Computed values

Q: What does SevenNet-0 (machine-learned potential) give for Au5InF8 in I-4m2?
A: The volume is 15.2 Å³ per atom.

Task: estimate the SevenNet-l3i5 (machine-learned potential) result for ordered Ti0.5Zr0.5B in Amm2.
Answer: volume 12.2 Å³ per atom

Q: What does LAK give for SrPb2SnO in P4/mmm?
A: The volume is 27.3 Å³ per atom.

Experimentally, CdCN2 (R-3m) has a volume of 13.10 Å³/atom (diffraction).
Q: What does HSE06 hybrid DFT give for CdCN2 in R-3m?
A: The volume is 13.4 Å³ per atom.